When O$_{9}$Sr$_{3}$Ti$_{2}$Zr (P$\bar{3}$m1, trigonal) is calculated with rigid-ion Morse (force field) (remark: without LO-TO splitting), the highest Γ-point phonon frequency is 899 cm⁻¹.
We ran PET-OMat-S+D3(BJ) (machine-learned potential) on a sheet of GaSbSe2Te (remark: without LO-TO splitting) and found that its highest Γ-point phonon frequency is 219 cm⁻¹.
When WSi2 (I4/mmm) is measured, the highest zone-centre phonon is 450 cm⁻¹ (film, Raman scattering). When tetragonal tungsten disilicide (I4/mmm, tetragonal) (-3% strain along [100], no Poisson relaxation) is calculated with PBEsol (remark: without LO-TO splitting), the highest Γ-point phonon frequency is 452 cm⁻¹.
When a 2D sheet of boron nitride (+2% equibiaxial in-plane strain) is calculated with PBE (remark: without LO-TO splitting), the highest Γ-point phonon frequency is 1234 cm⁻¹.
When Ge$_{7}$Si (Amm2, orthorhombic) (under +4.5% shear between [001] and [100]) is calculated with PBE (remark: without LO-TO splitting), the highest Γ-point phonon frequency is 375 cm⁻¹.
When PbGe2SiO8 (Cmmm) is calculated with MACE-MPA-0+D3(BJ) (machine-learned potential) (remark: without LO-TO splitting), the highest Γ-point phonon frequency is 766 cm⁻¹.
We ran PET-OMAD-S (machine-learned potential) on Ge$_{3}$Sn (P$\bar{4}$m2, tetragonal) (remark: without LO-TO splitting) and found that its highest Γ-point phonon frequency is 255 cm⁻¹.
Experimentally, unstrained KNbO3 (cubic, Pm-3m) has a highest zone-centre phonon of 826 cm⁻¹ (710 K, LO3 mode, IR reflectance). We ran PET-MAD-S 1.6 (machine-learned potential) on cubic perovskite potassium niobate (+2.4% strain along [111], no Poisson relaxation) (remark: without LO-TO splitting) and found that its highest Γ-point phonon frequency is 443 cm⁻¹.
When thiospinel copper cobalt sulfide (at 5 GPa) is calculated with PBEsol (remark: without LO-TO splitting), the highest Γ-point phonon frequency is 438 cm⁻¹.
We ran MACE-MPA-0 (machine-learned potential) on CaSm (R$\bar{3}$m, rhombohedral) (remark: without LO-TO splitting) and found that its highest Γ-point phonon frequency is 123 cm⁻¹.
When Co$_{2}$H$_{2}$Th (P6/mmm, hexagonal) is calculated with SevenNet-0 (machine-learned potential) (remark: without LO-TO splitting), the highest Γ-point phonon frequency is 694 cm⁻¹.
When cubic perovskite rubidium cadmium fluoride is calculated with PBEsol (remark: without LO-TO splitting), the highest Γ-point phonon frequency is 418 cm⁻¹.
We ran r²SCAN on CuPt-ordered GaAlAs2 (R3m) (-0.75% uniaxial strain along [0001]) (remark: without LO-TO splitting) and found that its highest Γ-point phonon frequency is 368 cm⁻¹.
When GeO$_{4}$Ti (Cmmm, orthorhombic) (in the unit cell of ZrGeO$_{4}$) is calculated with PET-MAD-S 1.6 (machine-learned potential) (remark: without LO-TO splitting), the highest Γ-point phonon frequency is 703 cm⁻¹.
When AlN$_{2}$Sc (P4/mmm, tetragonal) is calculated with PET-OMat-S (machine-learned potential) (remark: without LO-TO splitting), the highest Γ-point phonon frequency is 630 cm⁻¹.
When Au$_{3}$O$_{2}$Tl (P$\bar{3}$m1, trigonal) is calculated with MACE-MPA-0 (machine-learned potential) (remark: doubtful: it relaxed to a cell whose proportions differ from the given one's by over 8%; without LO-TO splitting), the highest Γ-point phonon frequency is 542 cm⁻¹.
When CaBe2As2 (P-3m1) is calculated with PBE (remark: without LO-TO splitting), the highest Γ-point phonon frequency is 458 cm⁻¹.
As measured, Si0.5Ge0.5 (diamond-type random alloy, Fd-3m) has a highest zone-centre phonon of 490 cm⁻¹ (film, 300 K, Raman scattering). When zinc-blende GeSi ((001) biaxial strain, ε = +0.5%) is calculated with r²SCAN (remark: without LO-TO splitting), the highest Γ-point phonon frequency is 412 cm⁻¹.
Measurements on unstrained CsBr (Pm-3m) find a highest zone-centre phonon of 76.39 cm⁻¹ (measured phonon dispersion). When cesium bromide (Fm$\bar{3}$m, cubic) (in the unit cell of CsCl) is calculated with MACE-MPA-0 (machine-learned potential) (remark: without LO-TO splitting), the highest Γ-point phonon frequency is 96 cm⁻¹.
We ran PBEsol on InBPAs (R3m) (remark: without LO-TO splitting) and found that its highest Γ-point phonon frequency is 712 cm⁻¹.
We ran r2SCAN+D3(BJ) on bismuth tellurochloride (P6$_{3}$mc, hexagonal) (+1.5% strain along [0001], no Poisson relaxation) (remark: without LO-TO splitting) and found that its highest Γ-point phonon frequency is 194 cm⁻¹.
We ran PBE+D3(BJ) on Hg2AsI (R3m) (remark: without LO-TO splitting) and found that its highest Γ-point phonon frequency is 189 cm⁻¹.
We ran PBE on BInN$_{2}$ (P3m1, trigonal) (at 6 GPa) (remark: without LO-TO splitting) and found that its highest Γ-point phonon frequency is 1147 cm⁻¹.
When GaN$_{2}$Sc (P$\bar{4}$m2, tetragonal) is calculated with PBE (remark: without LO-TO splitting), the highest Γ-point phonon frequency is 623 cm⁻¹.
We ran r²SCAN on Al$_{4}$N$_{3}$P (P$\bar{4}$3m, cubic) (remark: without LO-TO splitting) and found that its highest Γ-point phonon frequency is 604 cm⁻¹.
We ran MACE-MPA-0 (machine-learned potential) on cubic perovskite BaMoO$_{3}$ (remark: without LO-TO splitting) and found that its highest Γ-point phonon frequency is 435 cm⁻¹.
When Mg$_{4}$SSe$_{2}$Te (Pm, monoclinic) is calculated with PBEsol (remark: without LO-TO splitting), the highest Γ-point phonon frequency is 335 cm⁻¹.
When CNa$_{6}$S (Pmmm, orthorhombic) is calculated with PET-MAD-S 1.6 (machine-learned potential) (remark: without LO-TO splitting), the highest Γ-point phonon frequency is 344 cm⁻¹.
When a 2D sheet of bismuth telluride is calculated with SevenNet-l3i5 (machine-learned potential) (remark: without LO-TO splitting), the highest Γ-point phonon frequency is 139 cm⁻¹.
When RuNi (P4/mmm) is calculated with PBE (remark: without LO-TO splitting), the highest Γ-point phonon frequency is 236 cm⁻¹.
We ran MACE-MPA-0 (machine-learned potential) on Sr2RuPbO6 (I4/m) (remark: without LO-TO splitting) and found that its highest Γ-point phonon frequency is 470 cm⁻¹.
Experiment gives LiF (Fm-3m) a highest zone-centre phonon of 305.2 cm⁻¹. When wurtzite lithium fluoride (P6$_{3}$mc, hexagonal) is calculated with CHGNet 0.3.0 (machine-learned potential) (remark: without LO-TO splitting), the highest Γ-point phonon frequency is 449 cm⁻¹.